According to PBEsol, Ag3As6C6Co in No. 162 has a formation energy of 1.43 eV per atom.
At the HSE06 level, CsHgKO2 in No. 107 shows a volume of 26.1 Å³ per atom.
According to PBEsol, Hf6Nb2MoIn3 in Cmmm has a bulk modulus of 123 GPa.
According to HSE06, LuO4Sb in No. 13 (at the lattice parameters of LuBiO4) (remark: without LO-TO splitting) has a highest zone-center phonon frequency of 721 cm⁻¹.
At the r2SCAN+D3(BJ)-ATM level, ordered Cu5Sn0.5Ge0.5 in No. 12 shows a volume of 12.5 Å³ per atom.
According to MS-B86bl, AsI6Li2Tl in No. 148 (remark: doubtful) has a mean electron effective mass of 0.58 electron masses.
According to PBEsol, InLiPdZr in No. 216 (remark: without LO-TO splitting) has a highest zone-center phonon frequency of 381 cm⁻¹.
At the r2SCAN+D3(BJ) level, AlInSi2S6 in Cm shows a mean electron effective mass of 0.43 electron masses.
At the PBEsol level, Ba2Nb2O7 in No. 12 (at 12 GPa) shows a volume of 13.8 Å³ per atom.
At the HLE17 level, CdSnGe2P4 in I-4 shows a density of states within about 0.2 eV of the Fermi level of 0.289 states/eV per atom.
According to SevenNet-l3i5 (machine-learned potential), Li4S4Ti in No. 121 has a volume of 21.1 Å³ per atom.
According to r2SCAN0, MgS2 in Pa-3 (-1% biaxial strain in the (001) plane) (remark: doubtful: the step to a band edge, which was taken from another method's bands, may not hold here) has a calculated band gap of 4.64 eV.
At the HSE06 level, W in No. 223 (uniaxial strain ε = +1% along [110]) shows a volume of 16.1 Å³ per atom. In the lab, unstrained W (Pm-3n) shows a volume of 16.42 Å³/atom (diffraction).
At the MACE-MPA-0 (machine-learned potential) level, MoCr7 in I4/mmm (-1% biaxial strain in the (001) plane) shows a volume of 12.2 Å³ per atom.
At the MS1 level, AlCs3H3Sb3Sc2 in No. 146 (remark: doubtful) shows a hole mass (harmonic mean over directions) of 1.914 m_e.
At the SevenNet-0 (machine-learned potential) level, Mo4NbTi in No. 216 shows a formation energy of -0.10 eV per atom.
At the SCAN level, Ga2PdPtTi2 in No. 187 shows a formation energy of -0.89 eV per atom.
At the r2SCAN level, alpha-GeTe (-0.8% equibiaxial strain in (10-10)) (remark: without LO-TO splitting) shows a highest zone-center phonon frequency of 155 cm⁻¹. Experiment gives unstrained GeTe (R3m) a highest zone-centre phonon of 123 cm⁻¹ (Raman).
At the LAK level, La2LiO6Ru in No. 12 (remark: not the ground state) shows a net magnetic moment of 0.30 μB per atom.
At the HLE16 level, chalcopyrite-type GeP2Zn (-1.5% equibiaxial strain in (001)) shows a calculated smallest direct gap of 1.919 eV. As measured, unstrained GeP2Zn (chalcopyrite, I-42d) has a smallest direct gap of 2.34 eV (298 K, at Gamma).
At the r2SCAN+D3(BJ) level, Bi2S2Se in No. 166 shows a mean electron effective mass of 0.20 electron masses.
According to PBEsol, MoTi3N4 in Pmmm has a bulk modulus of 318 GPa.
At the r2SCAN+SOC level, AgCu4Rh in No. 123 shows a volume of 12.9 Å³ per atom.
According to PBEsol, Cu2InNi in No. 123 has a bulk modulus of 149 GPa.